DFT results

Compound, Space group, Case, experiment, Functional, Remark, Result
monoclinic Cu2Pd5, C2/m, -, -, PET-OMat-S (machine-learned potential), -, volume per atom 14.4 A^3/atom
D022 titanium trialuminide, I4/mmm, under uniaxial strain of -2.4% in the [110] direction, "unstrained TiAl3 (phase not stated): band gap = 0 eV (metallic, no gap)", DFT (LDA), -, calculated E_gap 0.00 eV
orthorhombic Co5Ir, Cmmm, -, -, MACE-MPA-0 (machine-learned potential), -, volume per atom 11.7 A^3/atom
monoclinic Co5Ir3Si8, Cm, -, -, optB88-vdW, -, total magnetic moment per atom 0.03 Bohr magnetons per atom
rhombohedral ordered Hf0.8Zr0.2N, R-3m, (010) in-plane biaxial strain of +3%, -, DFT-PBEsol, -, calculated E_gap 0.00 eV
trigonal titania, P3121, under uniaxial strain of -0.5% in the [0001] direction, "unstrained TiO2 (anatase, I41/amd): hole mass = 0.8 m_e", rSCAN, doubtful, direction-averaged hole mass mh (harmonic mean) 1.700 mₑ
Na3PS4, I-43m, -, "a = 6.978 Å (powder), density = 2.2 g/cm³ (cubic, approximate value)", DFT-PBEsol, -, a 6.918 Å; ρ 2.289 g/cc; average nearest-neighbor distance ⟨dNN⟩ 2.349 Å; min. S–1NN distance 2.063 Å; largest S–ligand distance in the first coordination shell 2.063 Å
tetragonal calcium ruthenium trioxide, I4/mcm, -, -, DFT-PBE, -, a 5.435 Å; lattice constant c 7.937 Å; ρ 5.358 g/cc; average nearest-neighbor distance ⟨dNN⟩ 2.076 Å
PtCo2Al6, P4/mmm, at 6 GPa, -, DFT-PBE, -, volume per atom 15.2 A^3/atom
Cu2Sb2Se5, -, "sheet, +2% biaxial strain in its plane", -, vdW-DF-cx, -, calculated E_gap 0.00 eV
orthorhombic zirconium germanate, Pmc21, -, -, DFT-PBE, -, E_form -2.37 eV per atom
CuPt-ordered GaP0.5As0.5, -, -, -, PBE+D3(BJ), doubtful: it includes the strain energy of another functional's geometry, E_form -0.35 eV per atom